Computed values

GGA-PBEsol run on IrNiSi2 (Pmn21), -3% biaxial strain in the (001) plane finished: electronic DOS in a window of about ±0.2 eV centered on the Fermi energy = 0.173 states/eV per atom, strain energy per atom = 28.59 meV per atom, mean in-plane stress σ∥ (positive = tensile) = -11.92 GPa
GGA-PBE run on tetragonal CsO2 (I4/mmm), at 0.5 GPa finished: ab-plane ρ × λ = 24.39 10⁻¹⁶ Ω m², ρ0 × λ (∥ c) = 8.512 10⁻¹⁶ Ω m²
GFN1-xTB (tight binding) run on ordered Sn₀.₁₂₅Si₀.₃₇₅Ge₀.₅ (#38), +2.4% biaxial strain in (001), no Poisson relaxation finished: strain energy per atom = 12.90 meV per atom, mean in-plane stress σ∥ (positive = tensile) = 3.319 GPa
GGA-PBE run on spinel copper thiochromite, I41/amd before relaxation finished: lattice parameter a = 9.856 angstrom, ρ = 4.103 g cm⁻³, average nearest-neighbor distance = 2.306 angstrom, smallest separation between any copper atom and another atom = 2.274 angstrom [measured: a = 9.81 Å (diffraction)]
GGA-PBE run on LiMg₂Sn (#8), strained +4.5% in shear between [100] and [010] finished: electronic DOS in a window of about ±0.2 eV centered on the Fermi energy = 0.332 states/eV per atom, mean carrier speed at the Fermi energy = 8.927 10⁵ m/s
WC run on B2 ruthenium monoaluminide (#221) finished: electronic DOS in a window of about ±0.2 eV centered on the Fermi energy = 0.773 states/eV per atom, mean carrier speed at the Fermi energy = 5.689 10⁵ m/s
HSE03 run on SnGeSb₄Te₈, atomically thin sheet finished: VBM depth below vacuum = 4.9 eV
DFT-LDA run on wurtzite aluminium nitride (#186), uniaxial [0001] strain of -1.6% (remark: without LO-TO splitting) finished: highest optical phonon frequency at Γ = 741 1/cm [measured: AlN (F-43m): highest zone-centre phonon 646 cm⁻¹ (film, infrared spectroscopic ellipsometry)]